DFT results

crystal, symmetry, system, method, remark, result, observed
ZrTaNb2Ge2, P4mm, -, DFT (r2SCAN), without LO-TO splitting, highest Γ-point phonon frequency 310 cm^-1, -
La3Zn2Ga, P4/mmm, under biaxial strain of -0.75% in the (100) plane, hybrid DFT (HSE06), -, lowest zone-center optical phonon frequency (negative if imaginary) 53.40 cm^-1, -
RaSrBr4, R-3m, under biaxial strain of +2% in the (0001) plane, DFT (PBEsol), -, lowest zone-center optical phonon frequency (negative if imaginary) 40.16 cm^-1; ε_∞ (isotropic average) 3.359; directionally averaged long-wavelength refractive index 1.833; linear birefringence (e-ray index minus o-ray index) -0.006, -
BaZn2AgGa, I4mm, -, PET-OMAD-S (machine-learned potential), -, mean atomic volume 21.9 A^3/atom, -
SrMnSn, P4/nmm, on the lattice of BaMnSn, DFT-LDA, -, net magnetic moment μ 0.00 μ_B/atom, -
SiSe2, Fdd2, -, DFT (PBEsol), without LO-TO splitting, highest Γ-point phonon frequency 488 cm^-1, "SiSe2 (bulk chain structure of edge-sharing tetrahedra, Ibam): highest zone-centre phonon 515 cm⁻¹ (Raman)"
Cd3Mg3S2Se4, P3m1, -, DFT (PBEsol), -, lowest zone-center optical phonon frequency (negative if imaginary) 23.21 cm^-1, -
CaYCuAl, F-43m, in the CaYCuGa lattice, DFT (PBEsol), without LO-TO splitting, highest Γ-point phonon frequency 261 cm^-1, -
MgTiAuAg, F-43m, -, DFT (PBEsol), -, mean atomic volume 16.8 A^3/atom, -
CuCd2GaSe4, I-4, under biaxial strain of -1.2% in the (110) plane, hybrid DFT (HSE06), -, "theoretical smallest direct gap 1.226 eV; strain-induced change in total energy 2.215 meV atom⁻¹; average in-plane normal stress (+ tensile, − compressive) -1.171 GPa", -
Pb4CdTe5, I4/m, -, PET-OMat-S (machine-learned potential), -, enthalpy of formation -0.38 eV/atom, -
Pd, Fm-3m, -0.8% uniaxial strain along [111], DFT (PBEsol), -, mean atomic volume 14.5 A^3/atom, unstrained Pd (Fm-3m): volume 14.71 Å³/atom (diffraction)
NaSr2TlCl6, R3, -, DFT (r2SCAN), -, enthalpy of formation -2.33 eV/atom, -
Sr2Cr3As2O2, I-4m2, -1% biaxial strain in the (001) plane, HSEsol, -, "density of states within about 0.2 eV of the Fermi energy 0.259 states/eV per atom; spin polarisation near the Fermi level 24.65 %; maximum local spin moment 3.583 μB; strain-induced change in total energy 2.418 meV atom⁻¹; average in-plane normal stress (+ tensile, − compressive) -1.965 GPa", "unstrained Sr2Cr3As2O2 (I4/mmm): ordered moment 3.34 μB (for Cr, neutron powder diffraction)"
ordered MgScMo0.5W0.5O4, C2/m, -, HISS, "not the ground state; doubtful: the cells may be in different spin or electronic states, so their differences needn't come from the stated change", mean atomic volume 11.7 A^3/atom, -
BaAl2PbO6, R-3, -, mTASK, -, directionally averaged hole effective mass (harmonic mean) 1.563 m0, -
Ga3P2As, Pmn21, on the lattice of Al3P2As, DFT (PBEsol), -, theoretical electronic band gap 1.07 eV, -
ordered LaPdZn0.5Hg0.5Ga2, C222, -, hybrid DFT (HSE06), doubtful: the cell and its end members may not have kept one structure, formation energy referenced to the I-4m2 phases of LaPdZnGa2 and LaPdHgGa2 -3.615 meV atom⁻¹, -
Li2YSbTe2Se2, P2/m, -, DFT (PBEsol), doubtful, electron effective mass 0.31 m0, -
SnGe5Si2, Amm2, -, GFN1-xTB (tight binding), without LO-TO splitting, highest Γ-point phonon frequency 333 cm^-1, -
Ge5C, P-6m2, in the Si5C lattice, DFT (r2SCAN), -, density of states within about 0.4 eV of the Fermi energy 0.135 states/eV per atom, -
Ti2AgAu5, Cmmm, -, DFT (PBEsol), doubtful: the cell and its end members may not have kept one structure, formation energy referenced to the I4/mmm phases of TiAu3 and TiAg3 -30.82 meV atom⁻¹, -
Ba2Cd2P2O, I4/mmm, -, DFT-LDA, -, density of states within about 0.2 eV of the Fermi energy 0.134 states/eV per atom, -
Lu3ScB8, P6/mmm, "(11-20) in-plane biaxial strain of +2%, no out-of-plane cell relaxation", hybrid DFT (HSE06), -, theoretical electronic band gap 0.00 eV, -